Computed values

## trigonal GaAl5As5Sb (P3m1, #156), neutral As(Al) defect (site 1 of 5), 48-atom cell
PBEsol results
computed E_LUMO − E_HOMO: 0.000 eV

## rhombohedral Mg4Au3As (R-3m, #166), Ag(Au) defect (14-fold site), 1 in 12
AM05 results
N(E) within ~0.4 eV of EF: 0.281 states/eV per atom

## (11-20)-oriented rhombohedral MgZn4S4Te surface (R3m, #160), 7.9 Å film
r2SCAN results
E_vac − E_CBM: 3.18 eV

## L10 VRh, Mn(V) defect, 1 in 16
r2SCAN results
a: 2.711 Å
cell parameter along the c axis: 3.629 Å
average distance from the impurity site to the 12 nearest atoms: 2.598 Å
ΔV_atom/V_atom: -0.459 %

## orthorhombic Nb2Mn2FeAl (Cmcm, #63)
r2SCAN results
bulk elastic modulus: 139 GPa

## β-Ti3Au (Pm-3n), Zr substituting for Au, 25% Zr
PBEsol results
N(E) within ~0.4 eV of EF: 1.268 states/eV per atom

## tetragonal Cd4ZnTe5 (I-4, #82)
HSE06 results
computed Eg: 1.60 eV
measured: Cd0.8Zn0.2Te (alloy, F-43m): optical gap = 1.57 eV (300 K, transmission cut-on energy, optical transmission)

## 9R-BaRuO3 (R-3m, #166), Se(Ru) defect (site 1 of 2), 1 in 6
PBEsol results
N(E) within ~0.4 eV of EF: 0.559 states/eV per atom

## monoclinic Na2ScSbSe4 (P2/m, #10)
vdW-DF results
heat of formation: -1.23 eV per atom

## monoclinic Hf5NbIn2 (C2/m, #12), Sn(In) defect, 1 in 8
BEEF-vdW results
N(E) within ~0.4 eV of EF: 0.915 states/eV per atom

## rhombohedral Y3AlO (R-3m, #166), Fe(Al) defect, 1 in 7
HISS results
remark: doubtful
M_tot per cell: 1.84 μB

## monoclinic CdZn3SeTe3 (Cm, #8)
MACE-MPA-0+D3(BJ) (machine-learned potential) results
average volume per atom: 28.6 Å³/atom

## (001)-oriented monoclinic Fe2Co3Ni4 surface (C2/m, #12), 10.5 Å film
HSE06 results
N(E) within ~0.2 eV of EF: 0.322 states/eV per atom
spin polarization ratio near the Fermi energy: -15.72 %
largest atomic spin magnetic moment: 3.394 μB

## orthorhombic BaSr2Pd (Cmcm, #63), Na(Sr) defect, 1 in 12
MS1 results
remark: doubtful: it includes the strain energy of another functional's geometry
ΔE_sub: 0.28 eV

## Cu2O (Pn-3m), Cr substituting for Cu, 1 in 16
r2SCAN results
ΔE_sub: -0.38 eV

## rhombohedral WPd4 (R-3m, #166), neutral C(i) defect, 35-atom cell
HSE06 results
N(E) within ~0.4 eV of EF: 0.679 states/eV per atom

## tetragonal Mg2VRh5B2 (P4/mbm, #127), Ti(V) defect, 1 in 4
HSE03 results
N(E) within ~0.4 eV of EF: 0.228 states/eV per atom
spin polarization ratio near the Fermi energy: 9.02 %
largest atomic spin magnetic moment: 1.335 μB

## tetragonal Au2CuSnTe4 (I-42m, #121), neutral Au(Sn) defect, 32-atom cell, from the pure elements
MACE-MPA-0 (machine-learned potential) results
defect formation energy: 0.85 eV

## Y6CuSe3S2 (C2/m), N substituting for S, 1 in 8
HSE06 results
remark: doubtful: it includes the strain energy of another functional's geometry
ΔE_sub: 1.80 eV

## orthorhombic HfZrRh2Cu2Zn2 (C222, #21)
SG4 results
remark: doubtful: it includes the strain energy of another functional's geometry
enthalpy of mixing ΔH_mix from the I-4m2 end members HfRhCuZn and ZrRhCuZn: 0.241 meV/atom

## In5P2AsSb2 (Cm)
HSE06 results
computed largest energy gap near the Fermi level: 0.234 eV
computed E_LUMO − E_HOMO: 0.234 eV

## RbIrTe2 (R-3m), (11-20) surface, 10.3 Å film
SCAN results
remark: doubtful: it includes the strain energy of another functional's geometry
γ_surf: 0.58 J m-2

## monoclinic Sc6GeS5 (C2/m, #12)
r2SCAN results
a: 6.446 Å
b lattice parameter: 11.18 Å
cell parameter along the c axis: 6.453 Å
theoretical density: 3.808 g/cm³
average nearest-neighbor distance: 2.629 Å
angle β between the conventional lattice vectors a and c: 109.4 degrees

## SrAg2S2 (P-3m1), (0001) surface, 20.7 Å film
LDA results
ionization potential (IP): 4.96 eV

## (010)-oriented orthorhombic CdZnO2 surface (Pna2_1, #33), 6.9 Å film
r2SCAN+D3(BJ)-ATM results
E_vac − E_CBM: 4.76 eV

## tetragonal Pt4AgZn5 (P4/mmm, #123)
HSE06 results
computed Eg: 0.00 eV

## (100)-oriented monoclinic Co3Ni8 surface (C2/m, #12), 3.8 Å film
PBEsol results
average nearest-neighbor distance: 2.352 Å
distance between the top and bottom atomic planes of the slab: 3.120 Å
minimum distance between any two atoms: 2.349 Å

## (100)-oriented tetragonal YCoRuGe2 surface (I-4m2, #119), 10.1 Å film
HSE06 results
remark: doubtful: it includes the strain energy of another functional's geometry
γ_surf: 2.09 J m-2

## LiNbO3-type MgTiO3, As(Ti) defect, 1 in 8
r2SCAN results
largest atomic spin magnetic moment: 0.284 μB

## Ba2Bi (I4/mmm)
r2SCAN results
a: 5.322 Å
cell parameter along the c axis: 19.27 Å

## tetragonal RbScO2 (I-42d, #122)
r2SCAN+D3(BJ) results
average volume per atom: 18.7 Å³/atom
measured: RbScO2 (P63/mmc): volume = 14.63 Å³/atom (diffraction)

## monoclinic CaV4O10 (Pm, #6), Zr(V) defect (site 1 of 4), 1 in 8
PBEsol results
ΔE_sub: -1.95 eV